DFT results

## MgCdZnO3 in P3m1, +1% equibiaxial strain in (0001)
MACE-MPA-0 (machine-learned potential) results
energy difference ΔE with respect to the unstrained lattice: 1.181 meV per atom
mean in-plane stress σ∥ (positive = tensile): 1.354 GPa

## Ta2NS in Amm2, uniaxial strain ε = -1.2% along [010]
PET-OMAD-S (machine-learned potential) results
energy difference ΔE with respect to the unstrained lattice: 1.384 meV per atom
σ_uniaxial (tensile > 0): -2.673 GPa

## Sc4InAl3N8 in C2/m
PBE results
calculated smallest direct gap: 1.491 eV

## In3AlN4 in P3m1
SevenNet-l3i5 (machine-learned potential) results
stiffness matrix element C44: 49.90 GPa
Voigt-Reuss-Hill Poisson ratio ν_VRH: 0.318
estimated Vickers hardness (empirical correlation): 8.718 GPa
polycrystalline longitudinal sound velocity: 5.981 km/s
vt (polycrystal): 3.092 km/s
Debye temperature from elastic constants: 420.8 K

## α-cadmium sulfate, (001)-plane biaxial strain: +3%, cell clamped out of plane
PBE0@PBE results
calculated bandgap: 5.35 eV

## Si2GeSn in P-4m2, -1% equibiaxial strain in (110)
PBEsol results
lowest optical-branch frequency at the BZ center (negative for an imaginary mode): 66.07 1/cm

## HfSnGe2O8 in Cmm2, (010)-plane biaxial strain: +2.4%, cell clamped out of plane
mBJ results
electron band mass: 0.33 mₑ

## Rb3CoF5 in P4/mbm
PBE+U results
cell volume per atom: 20.7 A^3/atom

## Fe3CoPtNi in P4mm
optB88-vdW results
net magnetic moment μ: 1.83 μB per atom

## Nb3AsP2 in Imm2
PBE results
cell volume per atom: 16.5 A^3/atom

## ZrMn4Al8 in I4/mmm
LDA results
remark: doubtful: it includes the strain energy of another functional's geometry
formation energy from the elements: -0.35 eV/atom

## Pb2NbZrO6 in Fm-3m, uniaxial strain ε = +0.5% along [110]
PBE results
cell volume per atom: 14.2 A^3/atom

## Cr2Si in P-3m1, -1.6% equibiaxial strain in (11-20)
PBE results
remark: doubtful
length of lattice vector a: 4.046 Å
cell length c: 4.877 Å
crystallographic density Dx: 6.253 g/cm³
mean nearest-neighbour (NN) spacing: 2.418 Å
minimum first-shell coordination distance d_min of Cr: 2.407 Å
distance from chromium to the furthest atom in its first coordination sphere: 2.942 Å

## AsTaSe4, atomically thin sheet
PBEsol results
mean in-plane stiffness (2D Young's modulus): 50.07 N/m

## Pb2YNbO6 in Fm-3m
PBEsol results
remark: doubtful
direction-averaged hole mass mh (harmonic mean): 1.696 mₑ

## AgCo in R-3m
vdW-DF2 results
remark: doubtful: it includes the strain energy of another functional's geometry
formation energy from the elements: 0.51 eV/atom

## ZrTiS2Se2, sheet
PBE results
CBM depth below vacuum: 5.51 eV

## rock-salt lithium chloride in Fm-3m, -2% equibiaxial strain in (110)
PBEsol results
remark: without LO-TO splitting
highest-frequency Γ mode without LO–TO splitting: 254 1/cm
expt.: LiCl (Fm-3m): highest zone-centre phonon = 201 cm⁻¹ (film, far-infrared transmission)

## copper(II) chloride in P-3m1
PBE+D3(BJ) results
crystallographic density Dx: 3.803 g/cm³
mean nearest-neighbour (NN) spacing: 2.421 Å
length of lattice vector a: 3.494 Å
cell length c: 5.553 Å
minimum distance from Cu to any other atom: 2.421 Å
expt.: CuCl2 (phase not stated): density = 3.4 g/cm³ (monoclinic)

## Sc2Ga in P63/mmc
PET-MAD-S 1.6 (machine-learned potential) results
lowest optical-branch frequency at the BZ center (negative for an imaginary mode): 114.3 1/cm

## TiSnSi2O8 in Immm
PBEsol results
lowest optical-branch frequency at the BZ center (negative for an imaginary mode): 120.8 1/cm
mean clamped-ion dielectric constant: 4.827
mean long-wavelength refractive index: 2.197

## Ag3Cu3Sn2 in P-6m2, +1.2% uniaxial strain along [1-100]
PBEsol results
cell volume per atom: 16.2 A^3/atom

## SbFeO3 in P4mm
rev-vdW-DF2 results
formation energy from the elements: -1.34 eV/atom

## CaHfTa2O8 in P2, -2.4% uniaxial strain along [001]
PBE results
distance from tantalum to the furthest atom in its first coordination sphere: 2.067 Å
mean transverse normal strain: 0.781 %

## NbSiC2 in R3m
SCAN results
remark: doubtful: it includes the strain energy of another functional's geometry
formation energy from the elements: 0.06 eV/atom

## K2MgHgBr6 in P4/mmm, at 4.5 GPa
PBEsol results
D(E) averaged from about 0.2 eV below to about 0.2 eV above EF: 0.044 states/eV per atom

## GdCrBi3 in Pbcm
PBE+U results
net magnetic moment μ: 0.85 μB per atom

## LuCr4Mn3O12 in Im-3
PBE+U results
length of lattice vector a: 7.460 Å

## Ca4Mg7Zn in Amm2, +2% equibiaxial strain in (001)
MACE-MPA-0 (machine-learned potential) results
energy difference ΔE with respect to the unstrained lattice: 4.071 meV per atom
mean in-plane stress σ∥ (positive = tensile): 1.162 GPa

## SrAg4AsBi in R3m
SevenNet-0 (machine-learned potential) results
remark: without LO-TO splitting
highest-frequency Γ mode without LO–TO splitting: 136 1/cm

## Al2Cu in P4/mmm
PBEsol results
D(E) averaged from about 0.2 eV below to about 0.2 eV above EF: 0.288 states/eV per atom
average band velocity magnitude at EF: 10.84 10⁵ m/s
energy difference ΔE with respect to the C2/m phase: 40.05 meV per atom

## HfRhGe in P-62m
PBEsol results
D(E) averaged from about 0.2 eV below to about 0.2 eV above EF: 0.664 states/eV per atom